Calculated properties

With DFT-LDA, we obtain for BaCo2O6 (P-31m) a net magnetization of 0.00 Bohr magnetons per atom.

With r2SCAN meta-GGA, we obtain for Ta3CrMo2Co3Pt3 (P-1) (remark: doubtful) a net magnetization of 0.30 Bohr magnetons per atom.

With DFT-LDA, we obtain for CoPdAg2In (P3m1) (+1.6% biaxial strain in the (0001) plane) a net magnetization of 0.35 Bohr magnetons per atom.

Calculations on Zr5VAu2 (P-4m2) with DFT (PBEsol) (remark: not the ground state) yield a net magnetization of 0.08 Bohr magnetons per atom.

Calculations on Rh3NiGa2 (P2/m) (on the lattice of Rh3PtGa2) with DFT (PBEsol) yield a net magnetization of 0.05 Bohr magnetons per atom.

Calculations on D019 Fe3Ga (+0.8% biaxial strain in the (10-10) plane) with r2SCAN meta-GGA yield a net magnetization of 1.89 Bohr magnetons per atom.

With HSE06 hybrid DFT, we obtain for tetragonal SRO (I4/mcm) (+2% uniaxial strain along [001], other dimensions held) a net magnetization of 0.40 Bohr magnetons per atom. Measurements on unstrained SrRuO3 (orthorhombic distorted perovskite (GdFeO3 type), Pnma) find a saturation moment per atom of 0.28 μB (high-field magnetization).

With r²SCAN+rVV10, we obtain for CaMnBr6 (C2) a net magnetization of 0.38 Bohr magnetons per atom.

With r²SCAN+rVV10, we obtain for NiIr7 (Fm-3m) a net magnetization of 0.32 Bohr magnetons per atom.

Calculations on K2FeGeTe4 (I-42m) with M06-SX yield a net magnetization of 0.50 Bohr magnetons per atom.

With DFT-LDA, we obtain for inverse Heusler Mn2CoSi (F-43m) a net magnetization of 0.75 Bohr magnetons per atom.

With rSCAN, we obtain for VPt3 (Fmmm) a net magnetization of 0.26 Bohr magnetons per atom. Experimentally, VPt3 (Cu3Au type, Pm-3m) has a saturation moment per atom of 0.0253 μB (atomically ordered).

Calculations on TiVI6 (P-31m) with r2SCAN meta-GGA (remark: not the ground state) yield a net magnetization of 0.37 Bohr magnetons per atom.

Calculations on NbPd2Cu (P4/mmm) with DFT-LDA (remark: doubtful: a missing or small moment may come from starting with too little spin, or none) yield a net magnetization of 0.00 Bohr magnetons per atom.

Calculations on Cs2NiO2 (I4/mmm) with r2SCAN meta-GGA yield a net magnetization of 0.40 Bohr magnetons per atom.

With HSE06 hybrid DFT, we obtain for L12 MnNi3 (Pm-3m) (-0.8% biaxial strain in the (001) plane) a net magnetization of 1.46 Bohr magnetons per atom. In the lab, unstrained MnNi3 (Cu3Au type, Pm-3m) shows a saturation moment per atom of 1.1 μB (0 K, ordered).

Calculations on β-NiMn with r2SCAN meta-GGA yield a net magnetization of 2.42 Bohr magnetons per atom.

With r2SCAN meta-GGA, we obtain for CsFeF6 (R-3m) a net magnetization of 0.38 Bohr magnetons per atom.

With DFT (PBEsol), we obtain for Tl2MnCl5Br (I4mm) (on the lattice of Cs2MnCl5Br) a net magnetization of 0.33 Bohr magnetons per atom.

Calculations on CdI2-type vanadium diiodide (P-3m1) (-3% uniaxial strain along [1-100]) with DD-RSH-CAM yield a net magnetization of 1.00 Bohr magnetons per atom.

With PBEsol+SOC, we obtain for Mn2FeHf3Sb6 (P-31m) a net magnetization of 0.86 Bohr magnetons per atom.

Calculations on CsVS2 (C2/c) (-1% uniaxial strain along [010]) with DFT (PBEsol) yield a net magnetization of 0.09 Bohr magnetons per atom.

With HSE06 hybrid DFT, we obtain for Ti2AuAg3 (P4mm) a net magnetization of 0.29 Bohr magnetons per atom.

With BLYP, we obtain for TaCo2Al (Fm-3m) a net magnetization of 0.50 Bohr magnetons per atom. In the lab, it shows a saturation moment per atom of 0.375 μB.

Calculations on PtPO2F6 (Cmmm) with r²SCAN+rVV10 yield a net magnetization of 0.10 Bohr magnetons per atom.

Calculations on TiAu3 (R-3m) with DFT (PBEsol) yield a net magnetization of 0.42 Bohr magnetons per atom.

Calculations on ScMnAu4 (P4/mmm) with rVV10 yield a net magnetization of 0.63 Bohr magnetons per atom.

With DFT (PBEsol), we obtain for CoAg5 (Cmmm) (on the lattice of PtAg5) a net magnetization of 0.27 Bohr magnetons per atom.

Calculations on ScSbFe2O6 (R3) with PBEsol+SOC (remark: not the ground state) yield a net magnetization of 0.80 Bohr magnetons per atom.

Calculations on vanadium disulfide (Pa-3) with TM yield a net magnetization of 1.00 Bohr magnetons per atom.

With r²SCAN+rVV10, we obtain for MgMnNi4Au2N2 (I4/mmm) (-3% biaxial strain in the (100) plane) (remark: not the ground state) a net magnetization of 0.38 Bohr magnetons per atom.

Calculations on Y3Co2Ga (P4/mmm) (-2.25% biaxial strain in the (001) plane, other dimensions held) with DFT-LDA (remark: doubtful) yield a net magnetization of 0.11 Bohr magnetons per atom.